Computed values

1. ordered LuIn₀.₅Ga₀.₅O₃ in P3̄m1, fixed Sc₂InGaO₆ cell: mBJ theoretical energy band gap 3.26 eV
2. rock-salt CaTe in Fm-3m: GW (G₀W₀@PBE) theoretical energy band gap 2.65 eV [experiment: optical gap = 4.1 eV]
3. CuAu in P4/mmm, on the lattice of CuIn: PBEsol+D3(BJ) theoretical energy band gap 0.00 eV
4. YScTa₂O₈ in P2: DFT-PBEsol theoretical energy band gap 4.12 eV
5. ZrGeTe4 in Cmc21: optB88-vdW theoretical energy band gap 0.16 eV [experiment: optical gap = 0.5 eV (roughly, an indirect gap, at room temperature, from a Tauc plot, on bulk flakes)]
6. MgCd4ZnS6 in P3m1, +2.4% biaxial strain in the (10-10) plane: HSE06@PBE theoretical energy band gap 2.11 eV
7. Li₃Fe₃PtO₈ in R3̄m: DFT-PBEsol (remark: not the ground state) theoretical energy band gap 0.00 eV
8. zinc-blende cadmium selenide: DFT-HSE06 theoretical energy band gap 1.10 eV [experiment: band gap = 1.7 eV (zincblende, 300 K)]
9. ordered CuIn₀.₅Ga₀.₅O₂ in P2/m: DFT-PBE theoretical energy band gap 0.58 eV
10. ordered Hf₀.₂₅Zr₀.₅Ti₀.₂₅O₂ in P2, sheared by +2.25% between the [010] and [001] axes: PBEsol+U theoretical energy band gap 3.19 eV
11. ordered Pd₂Ge₀.₅Si₀.₅ in Pmn2₁: DFT-PBEsol theoretical energy band gap 0.00 eV
12. TiVGe₂ in R3̄m: DFT-r2SCAN theoretical energy band gap 0.00 eV